DFT results

HfV3C4 [Pm-3m]; PBEsol; bulk modulus: 292 GPa
SrAg2Te2 [P-3m1]; LDA; mean electron mass: 0.09 m_e
NbCo2Cu [#123]; PBEsol; volume: 11.9 Å³/atom
CuPdNi2 [P2/m]; PBEsol; density of states within about 0.4 eV of the Fermi level: 1.347 states/eV per atom; spin polarisation near the Fermi level: -47.12 %; highest zone-centre vibration of the computed cell: 313.2 cm⁻¹; largest spin moment on one atom: 0.614 μB; energy of mixing from PdNi and CuNi in the R-3m structure: 1.497 meV/atom
L12 TiCo3 [Pm-3m], -0.75% biaxial strain in the (001) plane; MACE-MPA-0 (machine-learned potential); energy relative to the unstrained cell: 0.661 meV/atom; mean in-plane stress, positive in tension: -1.258 GPa
SrSnF6 [#149], +1.8% shear strain between [11-20] and [1-100]; r2SCAN; energy relative to the unstrained cell: 0.099 meV/atom; shear stress: 0.105 GPa
HgZn3S3Te [#160], +0.8% uniaxial strain along [1-100]; r2SCAN (remark: without LO-TO splitting); top optical phonon: 326 cm-1
Fr4Na4Te3Se [I4mm], +2% uniaxial strain along [110]; r2SCAN+D3(BJ); volume: 39.5 Å³/atom
WSi [#129], +1% uniaxial strain along [100]; r2SCAN; lowest optical phonon at the zone centre (negative if imaginary): 171.9 cm⁻¹
Ga5In3Sb8 [#156]; r2SCAN+rVV10; energy of formation: -0.17 eV/atom
HfZn5 [#65]; HSE06; volume: 16.0 Å³/atom
Sc2ZrN3 [Immm]; HSE06; lowest optical phonon at the zone centre (negative if imaginary): 217.5 cm⁻¹
SrKTlO2 [#12]; rVV10; volume: 21.3 Å³/atom
CaHfF6 [#225]; HSE06; calculated band gap: 9.50 eV
CsBiSeS [#8]; PBEsol+D3 (remark: doubtful: it includes the strain energy of another functional's geometry); energy of mixing from CsBiSe2 and CsBiS2 in the R3m structure: 5.800 meV/atom
InGaN2 [#8]; HSE06; calculated band gap: 1.56 eV; vs observed: In0.5Ga0.5N (alloy, wurtzite, P63mc): band gap = 1.75 eV (film, 295 K, optical absorption)
Pb4GeSn3 [#35], +2.4% uniaxial strain along [001]; HSE06; density of states within about 0.2 eV of the Fermi level: 0.126 states/eV per atom; energy relative to the unstrained cell: 2.247 meV/atom; uniaxial stress, positive in tension: 0.791 GPa
W3Ge5As [C2], on the lattice of Ta3Ge5As; PET-MAD-S 1.6 (machine-learned potential) (remark: without LO-TO splitting); top optical phonon: 246 cm-1
Al4N3P [#25]; HSEsol; density of states within about 0.2 eV of the Fermi level: 0.037 states/eV per atom; shear modulus (Hill average): 94.79 GPa; Young's modulus (Hill average): 239.1 GPa; Poisson's ratio (Hill average): 0.261; Vickers hardness (empirical estimate): 14.31 GPa; longitudinal speed of sound in a polycrystal: 9.752 km/s
Zn5S4Te [R3m]; r2SCAN+SOC; mean electron mass: 0.18 m_e
CoNi5 [#189]; PBEsol (remark: without LO-TO splitting); top optical phonon: 307 cm-1
BaSrOsH6 [#216]; LDA; longitudinal speed of sound in a polycrystal: 3.769 km/s; transverse speed of sound in a polycrystal: 2.032 km/s; elastic Debye temperature: 289.7 K
MoSi2-type FeAl2 [I4/mmm]; r2SCAN (remark: without LO-TO splitting); top optical phonon: 486 cm-1
TiRh7 [#225], +2% biaxial strain in the (001) plane; LDA; density of states within about 0.2 eV of the Fermi level: 0.873 states/eV per atom; energy relative to the unstrained cell: 14.69 meV/atom; mean in-plane stress, positive in tension: 8.611 GPa
Ti2W3 [R-3m], +1% biaxial strain in the (0001) plane; PBEsol; density of states within about 0.2 eV of the Fermi level: 1.151 states/eV per atom; energy relative to the unstrained cell: 3.186 meV/atom; mean in-plane stress, positive in tension: 3.254 GPa
HfTi2Cu3 [P-3m1]; PET-OMat-S (machine-learned potential); energy of formation: -0.07 eV/atom
Pt3RhCu2Al6 [#107]; PET-OMat-S (machine-learned potential); volume: 14.1 Å³/atom
GeSbSe3 [R-3], +1% uniaxial strain along [1-100], other dimensions held; LDA; energy relative to the unstrained cell: 0.537 meV/atom; uniaxial stress, positive in tension: 0.791 GPa
Ga5PAsSb3 [#160], +1% uniaxial strain along [11-20]; r2SCAN; energy relative to the unstrained cell: 0.626 meV/atom; uniaxial stress, positive in tension: 0.829 GPa
B2 CoHf [Pm-3m], on the lattice of CoIn; r2SCAN; net moment: 0.49 μB/atom
MgGeO3 [#12]; PBEsol; static permittivity: 8.6; vs observed: MgGeO3 (Pbca): static permittivity = 6.8 (polycrystal, microwave dielectric measurement)
NiAs-type BaO [P63/mmc]; WC; volume: 20.0 Å³/atom